Relaxed structures from a DFT study of Cr on Y's site in YOF (R-3m)

They can include metastable forms and reference structures, such as a clean host or a free molecule. Learned potentials proposed many of the starting structures, and made any amorphous part.

A periodic cell (CrF44O44Y43, charge -1, atomic moments summing to 3.4 μB), relaxed in r2SCAN:
132
Lattice="-1.8981 -1.0959 12.5995 -11.3886 2.1917 -6.2998 3.7962 -10.9587 -6.2998" pbc="T T T"
O -7.618 -8.793 -10.31
O -5.56 -7.605 -8.626
O -7.59 -4.37 -8.608
Cr -8.122 -9.084 -8.422
Y -3.837 -8.773 -8.025
Y -5.709 -5.531 -8.021
F -1.888 -9.878 -6.976
F -9.47 -3.294 -6.968
F -3.75 -6.56 -6.938
F -7.587 -6.419 -6.91
F 0.001 -8.766 -5.612
F -3.756 -8.738 -5.581
F -9.528 -5.472 -5.579
F -5.639 -5.47 -5.579
F -1.868 -5.468 -5.59
F -7.579 -2.199 -5.607
F -9.497 1.089 -5.607
F -7.579 -8.765 -5.484
Y -1.901 -9.861 -4.565
Y 1.888 -9.854 -4.58
Y -5.706 -9.844 -4.595
Y -7.579 -6.603 -4.589
Y -5.679 -3.298 -4.562
Y -7.574 -0.013 -4.568
Y -3.772 -6.569 -4.547
Y 0.014 -6.574 -4.546
Y -9.479 -3.298 -4.548
O -5.658 -7.656 -3.988
O -1.873 -7.67 -3.985
O 1.905 -7.674 -4.01
O -7.581 -4.388 -4.008
O -3.772 -4.374 -3.987
O -9.481 -1.104 -4.012
O -5.667 -1.109 -4.013
O -5.685 -9.864 -2.288
O -1.895 -9.866 -2.288
O 1.883 -9.847 -2.302
O -7.584 -6.578 -2.285
O -3.776 -6.572 -2.268
O 0.023 -6.578 -2.273
O -9.482 -3.288 -2.279
O -5.685 -3.295 -2.286
O -1.879 -3.289 -2.279
O -11.374 -0.039 -2.303
O -7.563 -0.025 -2.316
O -3.783 -0.005 -2.291
Y -9.475 -7.672 -1.725
Y -5.69 -7.676 -1.725
Y -1.878 -7.672 -1.721
Y 1.947 -7.695 -1.713
Y -7.586 -4.387 -1.736
Y -3.782 -4.383 -1.722
Y 0.018 -4.394 -1.723
Y -9.475 -1.06 -1.72
Y -5.683 -1.099 -1.737
Y -1.886 -1.098 -1.734
F -7.582 -8.769 -0.681
F -3.785 -8.771 -0.679
F 0.002 -8.78 -0.676
F -9.485 -5.486 -0.68
F -5.687 -5.483 -0.679
F -1.885 -5.481 -0.671
F -7.578 -2.186 -0.682
F -3.788 -2.2 -0.682
F 0.01 -2.199 -0.683
F -9.345 1.011 -0.622
F 0.02 -10.97 0.683
F -9.494 -7.693 0.693
F -5.688 -7.679 0.7
F -1.893 -7.675 0.696
F -7.584 -4.372 0.679
F -3.794 -4.39 0.692
F 0.009 -4.397 0.691
F -9.493 -1.136 0.71
F -5.684 -1.104 0.69
F -1.902 -1.104 0.676
Y -3.8 -8.782 1.744
Y 0.004 -8.766 1.749
Y -9.481 -5.479 1.737
Y -5.7 -5.489 1.747
Y -1.901 -5.493 1.744
Y -11.374 -2.194 1.745
Y -7.587 -2.193 1.736
Y -3.787 -2.194 1.74
Y 0.013 -2.222 1.72
Y -7.588 -8.777 1.801
O -5.669 -9.899 2.27
O -1.889 -9.873 2.295
O 1.884 -9.853 2.312
O -7.601 -6.555 2.273
O -3.794 -6.584 2.298
O -0.005 -6.573 2.312
O -9.481 -3.288 2.3
O -5.683 -3.291 2.299
O -1.899 -3.306 2.287
O -11.378 -0.025 2.31
O -7.587 -0.001 2.288
O -3.803 -0.004 2.292
O -3.791 -8.774 4.012
O -0.003 -8.767 4.025
O -5.69 -5.484 4.016
O -1.901 -5.488 4.018
O -11.375 -2.201 4.026
O -7.582 -2.192 4.012
O -3.787 -2.199 4.021
Y -1.905 -9.867 4.568
Y -3.806 -6.591 4.575
Y 0.006 -6.573 4.577
Y -9.474 -3.3 4.572
Y -5.694 -3.302 4.572
Y -1.893 -3.309 4.566
Y -11.372 0.005 4.575
Y -7.591 0 4.561
Y -3.803 0.001 4.566
F 0 -10.962 5.612
F -1.896 -7.675 5.627
F -7.585 -4.382 5.627
F -3.787 -4.391 5.622
F -0.001 -4.388 5.621
F -9.48 -1.098 5.616
F -5.68 -1.102 5.614
F -1.844 -1.072 5.614
F 0.004 -6.575 6.992
F -5.672 -3.295 6.987
F -1.891 -3.277 6.982
F -7.566 -0.014 6.976
Y -3.779 -4.381 8.047
Y -5.677 -1.105 8.035
Y -1.855 -1.078 8.034
O -1.882 -5.476 8.606
O -3.777 -2.191 8.597
O -1.886 -1.098 10.314

A periodic cell (CrF44O44Y43, charge -3, atomic moments summing to 3.4 μB), relaxed in r2SCAN:
132
Lattice="-1.8981 -1.0959 12.5995 -11.3886 2.1917 -6.2998 3.7962 -10.9587 -6.2998" pbc="T T T"
O -7.556 -8.752 -10.332
O -5.505 -7.566 -8.639
O -7.586 -4.368 -8.617
Y -3.834 -8.77 -8.029
Y -5.707 -5.523 -8.025
F -1.889 -9.879 -6.982
F -9.467 -3.285 -6.975
F -3.737 -6.545 -6.926
F -7.576 -6.396 -6.903
F -0.001 -8.752 -5.628
F -3.757 -8.722 -5.592
F -9.534 -5.468 -5.593
F -5.633 -5.459 -5.586
F -1.86 -5.47 -5.59
F -7.584 -2.192 -5.624
F -9.488 1.095 -5.629
F -7.577 -8.762 -5.478
Y -1.923 -9.853 -4.575
Y 1.889 -9.91 -4.553
Y -5.716 -9.84 -4.602
Y -7.585 -6.606 -4.598
Y -9.483 -3.283 -4.554
Y -5.683 -3.293 -4.56
Y -7.592 -0.013 -4.576
Y -3.77 -6.566 -4.546
Y 0.025 -6.582 -4.545
O -1.866 -7.664 -3.995
O 1.907 -7.68 -4.017
O -5.657 -7.647 -3.999
O -7.585 -4.394 -4.028
O -3.779 -4.375 -3.999
O -9.496 -1.091 -4.025
O -5.673 -1.099 -4.034
O -5.684 -9.868 -2.291
O -1.896 -9.867 -2.294
O 1.879 -9.803 -2.286
O -7.59 -6.567 -2.291
O -3.784 -6.573 -2.265
O 0.021 -6.582 -2.271
O -9.499 -3.29 -2.287
O -5.686 -3.304 -2.287
O -1.872 -3.289 -2.281
O -11.339 -0.048 -2.289
O -7.56 -0.014 -2.325
O -3.797 0.002 -2.294
Y -7.597 -4.382 -1.757
Y -5.686 -1.104 -1.752
Y -1.895 -1.096 -1.76
Y -9.48 -7.671 -1.736
Y -5.696 -7.675 -1.743
Y -1.879 -7.682 -1.735
Y 1.947 -7.686 -1.718
Y -3.779 -4.378 -1.731
Y 0.018 -4.39 -1.731
Y -9.471 -1.059 -1.733
F -7.58 -8.762 -0.688
F -3.794 -8.774 -0.683
F -0.009 -8.775 -0.678
F -9.491 -5.479 -0.69
F -5.702 -5.482 -0.694
F -1.885 -5.485 -0.678
F -7.585 -2.188 -0.692
F -3.79 -2.201 -0.685
F 0.008 -2.198 -0.69
F -9.317 1.007 -0.609
F -1.902 -1.101 0.622
F 0.008 -10.968 0.671
F -9.493 -7.68 0.673
F -5.683 -7.67 0.683
F -1.904 -7.683 0.676
F -7.594 -4.366 0.657
F -3.81 -4.401 0.666
F 0.015 -4.401 0.672
F -9.499 -1.143 0.699
F -5.702 -1.112 0.665
Y -3.799 -8.78 1.745
Y -0.004 -8.769 1.742
Y -9.493 -5.487 1.725
Y -5.704 -5.476 1.733
Y -1.906 -5.516 1.736
Y -11.38 -2.194 1.73
Y -7.583 -2.193 1.724
Y -0.041 -2.185 1.743
Y -7.575 -8.765 1.794
Y -3.748 -2.167 1.767
O -1.912 -3.375 2.237
O -3.868 0.03 2.242
O -5.662 -9.899 2.259
O -1.904 -9.879 2.28
O 1.876 -9.843 2.295
O -3.812 -6.581 2.288
O 0.006 -6.57 2.29
O -7.606 -6.54 2.257
O -9.483 -3.289 2.28
O -5.69 -3.293 2.278
O -11.379 -0.03 2.298
O -7.605 -0.003 2.27
O -3.8 -8.778 4.016
O 0.004 -8.765 4.024
O -5.697 -5.489 4.008
O -1.912 -5.475 4.012
O -11.377 -2.194 4.017
O -7.6 -2.192 3.999
O -3.864 -2.245 4.035
Cr -0.677 -0.397 4.078
Y -9.487 -3.297 4.55
Y -1.904 -3.247 4.517
Y -7.583 0.005 4.547
Y -3.758 -0.036 4.517
Y -1.9 -9.858 4.56
Y -3.799 -6.582 4.565
Y -0.014 -6.567 4.555
Y -5.718 -3.311 4.56
Y -11.378 0.009 4.567
F -0.004 -10.962 5.606
F -1.899 -7.667 5.626
F -7.605 -4.375 5.626
F -3.8 -4.401 5.626
F -0.006 -4.392 5.613
F -9.481 -1.099 5.603
F -5.7 -1.105 5.612
F -1.866 -1.08 5.653
F 0.001 -6.575 6.976
F -5.683 -3.299 6.974
F -1.892 -3.284 6.971
F -7.574 -0.012 6.963
Y -3.78 -4.383 8.036
Y -5.675 -1.106 8.025
Y -1.853 -1.074 8.031
O -1.88 -5.474 8.596
O -3.769 -2.194 8.573
O -1.892 -1.104 10.316

A periodic cell (CrF44O44Y43, charge -2, atomic moments summing to 2.7 μB), relaxed in r2SCAN with forces of up to 0.10 eV/Å left:
132
Lattice="-1.8981 -1.0959 12.5995 -11.3886 2.1917 -6.2998 3.7962 -10.9587 -6.2998" pbc="T T T"
O -7.559 -8.76 -10.314
O -5.492 -7.569 -8.636
O -7.582 -4.366 -8.614
Y -3.828 -8.773 -8.022
Y -5.703 -5.528 -8.02
F -1.883 -9.882 -6.98
F -9.46 -3.291 -6.969
F -3.728 -6.547 -6.919
F -7.57 -6.395 -6.895
F 0.001 -8.759 -5.621
F -3.754 -8.723 -5.581
F -9.533 -5.475 -5.579
F -5.626 -5.465 -5.571
F -1.855 -5.471 -5.577
F -7.576 -2.197 -5.611
F -9.486 1.09 -5.618
F -7.572 -8.762 -5.449
Y -1.918 -9.855 -4.57
Y -5.706 -9.847 -4.607
Y -7.578 -6.603 -4.602
Y -9.486 -3.288 -4.554
Y -5.679 -3.304 -4.561
Y -7.587 -0.016 -4.57
Y 1.892 -9.913 -4.547
Y -3.771 -6.568 -4.545
Y 0.029 -6.587 -4.543
O -5.656 -7.655 -3.986
O -1.869 -7.663 -3.983
O 1.908 -7.681 -4.01
O -7.582 -4.388 -4.015
O -3.763 -4.372 -3.985
O -9.482 -1.105 -4.017
O -5.663 -1.113 -4.022
O -5.687 -9.861 -2.293
O -1.898 -9.869 -2.29
O 1.888 -9.809 -2.28
O -7.587 -6.584 -2.293
O -3.77 -6.573 -2.264
O 0.024 -6.577 -2.268
O -9.485 -3.295 -2.287
O -5.684 -3.299 -2.289
O -1.875 -3.292 -2.281
O -11.336 -0.057 -2.284
O -7.555 -0.027 -2.323
O -3.783 -0.01 -2.296
Y -9.485 -7.67 -1.723
Y -5.683 -7.673 -1.732
Y -1.87 -7.687 -1.723
Y 1.954 -7.692 -1.713
Y -7.59 -4.391 -1.747
Y -3.78 -4.386 -1.718
Y 0.026 -4.392 -1.72
Y -9.471 -1.061 -1.724
Y -5.685 -1.102 -1.739
Y -1.879 -1.098 -1.745
F -7.576 -8.766 -0.694
F -3.789 -8.775 -0.68
F -0.003 -8.782 -0.674
F -9.487 -5.485 -0.69
F -5.696 -5.487 -0.69
F -1.881 -5.486 -0.676
F -7.58 -2.196 -0.693
F -3.785 -2.202 -0.689
F 0.014 -2.2 -0.688
F -9.313 1.006 -0.607
F -1.898 -1.108 0.63
F 0.02 -10.975 0.681
F -9.491 -7.687 0.68
F -5.681 -7.675 0.693
F -1.896 -7.689 0.691
F -7.59 -4.372 0.662
F -3.807 -4.402 0.675
F 0.017 -4.405 0.679
F -9.497 -1.145 0.705
F -5.697 -1.116 0.672
Y -3.8 -8.787 1.748
Y 0.008 -8.776 1.742
Y -9.488 -5.492 1.734
Y -5.697 -5.48 1.742
Y -1.904 -5.513 1.739
Y -11.373 -2.194 1.736
Y -7.583 -2.195 1.726
Y -7.575 -8.769 1.802
Y -3.746 -2.174 1.774
Y -0.033 -2.191 1.751
O -1.905 -3.375 2.249
O -3.868 0.02 2.249
O -5.657 -9.906 2.266
O -1.89 -9.878 2.292
O 1.885 -9.855 2.312
O -3.802 -6.592 2.297
O -0.002 -6.581 2.304
O -7.599 -6.541 2.263
O -9.482 -3.294 2.289
O -5.694 -3.294 2.285
O -11.376 -0.027 2.31
O -7.596 -0.006 2.28
O -3.784 -8.777 4.016
O -0.006 -8.767 4.021
O -5.689 -5.493 4.012
O -1.902 -5.491 4.014
O -11.371 -2.202 4.023
O -7.589 -2.195 4.004
O -3.856 -2.243 4.037
Cr -0.68 -0.406 4.079
Y -1.9 -3.253 4.524
Y -3.753 -0.041 4.522
Y -1.896 -9.867 4.572
Y -3.798 -6.585 4.575
Y -0.006 -6.566 4.569
Y -9.48 -3.302 4.559
Y -5.706 -3.315 4.566
Y -11.37 -0.004 4.577
Y -7.581 0.001 4.552
F 0.001 -10.967 5.606
F -1.895 -7.673 5.627
F -7.594 -4.381 5.632
F -3.789 -4.406 5.631
F -0.003 -4.4 5.62
F -9.475 -1.099 5.61
F -5.693 -1.106 5.617
F -1.846 -1.08 5.651
F 0.005 -6.581 6.987
F -5.675 -3.303 6.987
F -1.887 -3.283 6.983
F -7.566 -0.016 6.971
Y -3.765 -4.385 8.036
Y -5.673 -1.104 8.023
Y -1.852 -1.081 8.03
O -1.874 -5.481 8.607
O -3.776 -2.196 8.589
O -1.877 -1.096 10.312

A periodic cell (CrF44O44Y43, atomic moments summing to 2.7 μB), relaxed in r2SCAN:
132
Lattice="-1.8981 -1.0959 12.5995 -11.3886 2.1917 -6.2998 3.7962 -10.9587 -6.2998" pbc="T T T"
O -7.6 -8.727 -10.341
O -5.832 -7.841 -8.585
O -7.587 -4.399 -8.607
Cr -7.6 -8.718 -8.451
Y -3.817 -8.804 -8.016
Y -5.725 -5.524 -8.014
F -1.903 -9.88 -6.986
F -3.852 -6.615 -7.036
F -7.587 -6.495 -6.96
F -9.468 -3.307 -6.984
F -7.581 -8.783 -5.636
F -0.006 -8.769 -5.621
F -3.739 -8.726 -5.58
F -9.515 -5.475 -5.599
F -5.659 -5.482 -5.6
F -1.918 -5.494 -5.633
F -7.602 -2.181 -5.597
F -9.491 1.101 -5.605
Y -5.708 -9.855 -4.594
Y -1.903 -9.866 -4.554
Y 1.865 -9.853 -4.604
Y -7.584 -6.608 -4.6
Y -3.786 -6.58 -4.556
Y 0.003 -6.58 -4.552
Y -5.686 -3.3 -4.562
Y -7.578 -0.007 -4.567
Y -9.481 -3.29 -4.547
O -5.683 -7.673 -4.008
O -1.874 -7.668 -3.99
O 1.897 -7.697 -3.999
O -7.587 -4.393 -4.014
O -3.782 -4.383 -3.997
O -9.517 -1.08 -3.978
O -5.678 -1.106 -4.016
O 2.021 -9.98 -2.298
O -5.685 -9.862 -2.286
O -1.887 -9.874 -2.284
O -7.581 -6.58 -2.292
O -3.78 -6.579 -2.288
O 0.026 -6.591 -2.274
O -9.475 -3.272 -2.28
O -5.685 -3.295 -2.287
O -1.881 -3.289 -2.288
O -7.559 -0.018 -2.326
O -3.784 -0.002 -2.294
O -11.353 0.285 -2.271
Y -1.882 -1.096 -1.753
Y -9.482 -7.667 -1.747
Y -5.683 -7.672 -1.743
Y -1.879 -7.681 -1.728
Y 1.934 -7.707 -1.718
Y -7.588 -4.388 -1.741
Y -3.781 -4.387 -1.731
Y 0.011 -4.402 -1.732
Y -5.676 -1.105 -1.739
Y -9.473 -1.036 -1.713
F -7.581 -8.77 -0.681
F -3.783 -8.768 -0.678
F 0.053 -8.801 -0.725
F -9.487 -5.478 -0.687
F -5.674 -5.477 -0.674
F -1.887 -5.482 -0.676
F -7.582 -2.18 -0.679
F -3.78 -2.196 -0.685
F 0.014 -2.191 -0.681
F -9.283 0.981 -0.582
F -0.033 -10.922 0.71
F -9.483 -7.672 0.675
F -5.685 -7.67 0.688
F -1.868 -7.677 0.685
F -7.589 -4.412 0.696
F -3.766 -4.372 0.711
F 0.013 -4.378 0.687
F -9.503 -1.166 0.717
F -5.673 -1.105 0.697
F -1.883 -1.092 0.684
Y -7.556 -8.769 1.703
Y -3.787 -8.769 1.746
Y 0.005 -8.767 1.742
Y -9.48 -5.493 1.736
Y -5.687 -5.487 1.749
Y -11.381 -2.199 1.743
Y -7.594 -2.199 1.737
Y -3.792 -2.194 1.735
Y 0.014 -2.189 1.715
Y -1.884 -5.471 1.756
O -5.693 -9.854 2.304
O -1.905 -9.858 2.302
O 1.903 -9.863 2.288
O -7.579 -6.624 2.323
O -3.783 -6.575 2.293
O 0.002 -6.563 2.303
O -9.482 -3.315 2.303
O -5.693 -3.302 2.287
O -1.844 -3.264 2.327
O -11.381 -0.007 2.293
O -7.591 -0.006 2.285
O -3.784 0.007 2.3
O -3.802 -8.768 4.021
O 0.002 -8.759 4.008
O -5.703 -5.494 4.019
O -1.899 -5.459 4.021
O -11.383 -2.202 4.005
O -7.589 -2.199 4.013
O -3.809 -2.205 3.978
Y -1.904 -9.859 4.561
Y -3.792 -6.573 4.568
Y 0.006 -6.558 4.566
Y -9.486 -3.301 4.565
Y -5.698 -3.303 4.565
Y -1.893 -3.225 4.587
Y -11.378 0 4.551
Y -7.587 -0.002 4.56
Y -3.765 -0.029 4.579
F 0.007 -4.292 5.535
F 0 -10.956 5.611
F -1.89 -7.667 5.62
F -7.611 -4.41 5.613
F -3.783 -4.365 5.611
F -9.49 -1.101 5.615
F -5.678 -1.108 5.614
F -2.051 -1.186 5.69
F 0.011 -6.552 6.973
F -5.695 -3.303 6.978
F -1.871 -3.345 7.009
F -7.593 -0.002 6.99
Y -3.786 -4.385 8.036
Y -5.682 -1.098 8.031
Y -1.867 -1.085 8
O -1.9 -5.505 8.599
O -3.783 -2.194 8.576
O -1.886 -1.093 10.309

A periodic cell (CrF44O44Y43, charge +2, atomic moments summing to 0.9 μB), relaxed in r2SCAN:
132
Lattice="-1.8981 -1.0959 12.5995 -11.3886 2.1917 -6.2998 3.7962 -10.9587 -6.2998" pbc="T T T"
O -7.594 -8.763 -10.481
Cr -7.602 -8.759 -8.723
O -7.583 -4.344 -8.651
O -6.083 -7.953 -8.591
Y -3.745 -8.861 -7.995
Y -5.735 -5.426 -7.993
F -3.965 -6.694 -7.191
F -1.9 -9.896 -7.003
F -9.441 -3.287 -6.994
F -7.578 -6.335 -6.918
F 0.006 -8.796 -5.657
F -1.965 -5.539 -5.689
F -7.569 -8.768 -5.613
F -3.698 -8.706 -5.599
F -5.585 -5.463 -5.613
F -9.559 -5.446 -5.608
F -7.617 -2.156 -5.579
F -9.476 1.094 -5.619
Y 1.842 -9.823 -4.757
Y -5.706 -9.842 -4.62
Y -7.56 -6.614 -4.62
Y -3.771 -6.577 -4.555
Y 0.008 -6.59 -4.563
Y -5.669 -3.304 -4.559
Y -7.566 -0.018 -4.573
Y -1.893 -9.866 -4.544
Y -9.46 -3.304 -4.532
O 1.902 -7.764 -3.97
O -5.656 -7.668 -4.026
O -1.84 -7.679 -3.989
O -7.573 -4.405 -4.029
O -3.759 -4.382 -3.99
O -5.66 -1.109 -4.022
O -9.553 -1.072 -3.949
O -5.685 -9.852 -2.309
O -1.893 -9.896 -2.281
O -7.553 -6.587 -2.304
O -3.748 -6.587 -2.309
O 0.046 -6.571 -2.273
O -9.432 -3.282 -2.264
O -5.674 -3.302 -2.293
O -1.865 -3.281 -2.306
O -7.526 -0.046 -2.346
O -3.76 -0.002 -2.309
O -11.332 0.483 -2.286
O 2.348 -10.106 -2.235
Y -9.457 -7.656 -1.788
Y -5.651 -7.666 -1.772
Y 0.003 -4.394 -1.767
Y -5.631 -1.124 -1.75
Y -1.867 -1.099 -1.802
Y -1.859 -7.684 -1.736
Y 1.961 -7.58 -1.687
Y -7.555 -4.413 -1.745
Y -3.761 -4.387 -1.736
Y -9.38 -1.095 -1.687
F 0.195 -8.879 -0.875
F -7.572 -8.774 -0.7
F -3.769 -8.762 -0.678
F -9.481 -5.495 -0.7
F -5.635 -5.476 -0.669
F -1.882 -5.482 -0.683
F -7.533 -2.17 -0.658
F -3.766 -2.204 -0.695
F 0.025 -2.188 -0.697
F -9.23 0.957 -0.602
F -1.797 -7.702 0.646
F -0.032 -10.9 0.695
F -9.469 -7.674 0.659
F -5.687 -7.676 0.66
F -7.586 -4.444 0.702
F -3.727 -4.352 0.742
F 0.026 -4.387 0.656
F -9.505 -1.185 0.686
F -5.597 -1.069 0.735
F -1.887 -1.098 0.657
Y -7.501 -8.739 1.581
Y 0.027 -2.278 1.587
Y -3.78 -8.78 1.732
Y 0.021 -8.763 1.741
Y -9.465 -5.481 1.717
Y -5.667 -5.481 1.741
Y -11.379 -2.199 1.729
Y -7.586 -2.188 1.733
Y -3.779 -2.193 1.729
Y -1.874 -5.488 1.754
O -1.904 -9.858 2.281
O -5.741 -9.822 2.344
O 1.916 -9.847 2.268
O -7.568 -6.67 2.346
O -3.773 -6.597 2.268
O 0.01 -6.545 2.321
O -9.472 -3.3 2.286
O -5.691 -3.303 2.265
O -11.368 -0.014 2.268
O -7.586 0.006 2.262
O -1.791 -3.253 2.363
O -3.681 0.063 2.37
O -3.786 -8.794 4.016
O 0.013 -8.759 3.987
O -5.702 -5.482 4.017
O -1.925 -5.487 4.024
O -11.395 -2.195 3.974
O -7.584 -2.181 4.003
O -3.837 -2.226 3.958
Y -1.89 -9.857 4.525
Y -9.487 -3.254 4.546
Y -11.37 0.007 4.51
Y -7.61 0.012 4.548
Y -3.802 -6.607 4.551
Y 0.017 -6.565 4.561
Y -5.718 -3.305 4.552
Y -1.972 -3.293 4.614
Y -3.839 -0.092 4.618
F 0.011 -4.209 5.417
F 0.022 -10.951 5.586
F -1.87 -7.681 5.622
F -7.639 -4.396 5.597
F -3.786 -4.372 5.6
F -9.501 -1.094 5.594
F -5.679 -1.108 5.614
F -2.093 -1.225 5.67
F 0.032 -6.553 6.969
F -1.852 -3.371 6.986
F -5.7 -3.318 6.955
F -7.627 0.003 6.997
Y -3.787 -4.388 8.017
Y -5.676 -1.103 8.021
Y -1.846 -1.074 7.973
O -3.769 -2.196 8.536
O -1.91 -5.528 8.564
O -1.875 -1.088 10.281

A periodic cell (CrF22O22Y21, charge +3), relaxed in r2SCAN with forces of up to 0.27 eV/Å left:
66
Lattice="7.5924 -6.5752 0 -7.5924 -2.1917 6.2998 -1.8981 -7.6711 -6.2998" pbc="T T T"
F -0.062 -8.775 -5.596
Y 3.669 -13.087 -4.812
Y 1.858 -9.847 -4.502
O -1.931 -7.612 -4.134
O 2.044 -14.144 -3.869
O 3.777 -11.147 -3.901
O 1.789 -7.607 -3.926
O -0.1 -10.877 -3.825
O 5.685 -9.796 -2.36
Cr -1.901 -7.655 -2.428
O 2.002 -9.869 -2.305
O 0.036 -13.175 -2.212
O -1.886 -9.263 -2.132
O -0.494 -6.879 -2.1
O -3.284 -6.871 -2.032
Y 5.695 -7.629 -1.79
Y 3.892 -10.885 -1.66
Y -5.703 -7.771 -1.667
Y 1.98 -7.749 -1.651
Y -0.053 -4.305 -1.678
Y -3.954 -11.011 -1.65
Y 0.176 -10.995 -1.612
F 1.702 -5.585 -0.956
F 2.119 -12.131 -0.856
F -1.926 -11.787 -0.909
F -7.561 -8.792 -0.698
F 3.824 -8.795 -0.66
F -0.062 -2.192 -0.699
F -5.765 -12.022 -0.649
F -4.084 -8.998 -0.539
F 0.318 -8.964 -0.516
F -1.866 -5.115 -0.532
F -1.898 -14.173 0.595
F 0.023 -11.294 0.676
F 5.704 -7.653 0.673
F -5.753 -7.572 0.684
F -1.93 -7.623 0.725
F 0.18 -4.35 0.703
F 3.632 -4.379 0.667
F -3.828 -11.133 0.826
F 2.064 -7.501 0.753
F -3.844 -4.35 0.805
Y -7.493 -8.716 1.536
Y -0.008 -2.301 1.57
Y -1.902 -12.08 1.75
Y -3.744 -8.756 1.718
Y -0.041 -8.685 1.712
Y -1.942 -5.523 1.74
Y 3.793 -8.757 1.755
Y -5.705 -5.463 1.791
Y 1.898 -5.459 1.862
O -1.861 -9.877 2.233
O 1.827 -9.82 2.256
O -3.849 -6.593 2.318
O 0.002 -6.506 2.312
O -7.616 -6.762 2.441
O -1.786 -3.241 2.392
O -3.866 -2.222 3.95
O -3.794 -8.812 4.007
O -0.039 -8.695 4.035
O -1.988 -5.48 4.034
O -5.756 -5.427 4.015
Y -3.887 -6.59 4.532
Y -0.049 -6.511 4.538
Y -5.759 -3.26 4.516
F -1.983 -7.625 5.587

A periodic cell (CrF44O44Y43, charge +3), relaxed in r2SCAN:
132
Lattice="-1.8981 -1.0959 12.5995 -11.3886 2.1917 -6.2998 3.7962 -10.9587 -6.2998" pbc="T T T"
O -7.591 -8.779 -10.478
Cr -7.589 -8.774 -8.789
O -7.595 -4.329 -8.647
O -6.194 -7.97 -8.476
Y -3.699 -8.892 -7.956
Y -5.745 -5.375 -7.959
F -4.017 -6.727 -7.232
F -1.887 -9.912 -6.988
F -9.451 -3.273 -6.983
F -7.591 -6.296 -6.901
F -0.011 -8.797 -5.656
F -1.988 -5.565 -5.692
F -7.574 -8.771 -5.594
F -3.692 -8.711 -5.592
F -5.577 -5.463 -5.608
F -9.585 -5.431 -5.596
F -9.509 1.097 -5.614
F -7.66 -2.138 -5.543
Y 1.796 -9.806 -4.795
Y -5.712 -9.848 -4.617
Y -7.563 -6.614 -4.612
Y -0.007 -6.592 -4.559
Y -7.583 -0.021 -4.551
Y -1.903 -9.875 -4.519
Y -3.772 -6.579 -4.538
Y -9.464 -3.311 -4.509
Y -5.674 -3.304 -4.54
O -5.657 -7.669 -4.027
O -1.839 -7.691 -3.978
O -7.58 -4.408 -4.022
O -3.767 -4.387 -3.976
O -5.673 -1.11 -4.013
O 1.896 -7.789 -3.949
O -9.609 -1.047 -3.89
O -5.696 -9.854 -2.311
O -1.909 -9.905 -2.265
O -7.553 -6.596 -2.297
O -3.749 -6.594 -2.299
O 0.038 -6.571 -2.269
O -5.672 -3.313 -2.278
O -1.873 -3.284 -2.304
O -7.513 -0.067 -2.33
O -3.762 -0.004 -2.306
O 2.411 -10.149 -2.169
O -9.423 -3.304 -2.244
O -11.382 0.578 -2.162
Y -9.463 -7.658 -1.798
Y -5.647 -7.67 -1.782
Y -0.012 -4.403 -1.78
Y -1.874 -1.102 -1.812
Y -1.866 -7.688 -1.727
Y 1.948 -7.551 -1.661
Y -7.547 -4.436 -1.73
Y -3.758 -4.396 -1.722
Y -5.616 -1.138 -1.738
Y -9.337 -1.144 -1.643
F 0.213 -8.893 -0.896
F -7.567 -8.774 -0.715
F -3.777 -8.767 -0.667
F -9.489 -5.523 -0.682
F -5.627 -5.484 -0.652
F -1.892 -5.483 -0.668
F -3.754 -2.205 -0.677
F 0.016 -2.206 -0.715
F -7.517 -2.19 -0.636
F -9.228 0.95 -0.613
F -0.05 -10.893 0.705
F -9.476 -7.722 0.676
F -5.683 -7.683 0.658
F -1.801 -7.701 0.657
F -7.589 -4.478 0.722
F 0.018 -4.402 0.653
F -9.511 -1.184 0.696
F -1.864 -1.087 0.669
F -3.721 -4.348 0.776
F -5.581 -1.067 0.758
Y -7.472 -8.716 1.513
Y 0.012 -2.334 1.517
Y -3.784 -8.787 1.742
Y 0.014 -8.761 1.746
Y -9.472 -5.483 1.729
Y -11.392 -2.204 1.733
Y -7.589 -2.194 1.748
Y -3.784 -2.197 1.747
Y -5.679 -5.475 1.755
Y -1.888 -5.501 1.771
O -1.913 -9.857 2.283
O 1.91 -9.847 2.267
O -3.792 -6.608 2.281
O 0.001 -6.536 2.339
O -9.481 -3.3 2.285
O -5.699 -3.305 2.277
O -11.379 -0.018 2.263
O -7.593 0.002 2.27
O -5.797 -9.808 2.39
O -7.58 -6.715 2.379
O -1.767 -3.239 2.398
O -3.66 0.067 2.405
O -3.786 -8.806 4.024
O 0.009 -8.757 3.987
O -5.72 -5.473 4.03
O -1.951 -5.499 4.038
O -11.411 -2.199 3.971
O -7.6 -2.181 4.012
O -3.866 -2.237 3.972
Y -1.884 -9.859 4.521
Y -11.376 0.002 4.495
Y -3.824 -6.62 4.564
Y 0.005 -6.573 4.573
Y -5.744 -3.302 4.57
Y -2.029 -3.332 4.647
Y -9.505 -3.242 4.552
Y -3.878 -0.104 4.649
Y -7.63 0.01 4.557
F 0.005 -4.18 5.386
F 0.009 -10.948 5.575
F -1.874 -7.688 5.631
F -7.67 -4.378 5.622
F -3.814 -4.391 5.616
F -9.524 -1.091 5.607
F -5.71 -1.106 5.636
F -2.137 -1.247 5.683
F 0.028 -6.559 6.978
F -1.863 -3.39 6.988
F -5.712 -3.321 6.966
F -7.672 0.013 7.028
Y -3.805 -4.393 8.025
Y -5.691 -1.107 8.028
Y -1.855 -1.076 7.976
O -3.778 -2.198 8.537
O -1.925 -5.538 8.561
O -1.881 -1.091 10.286
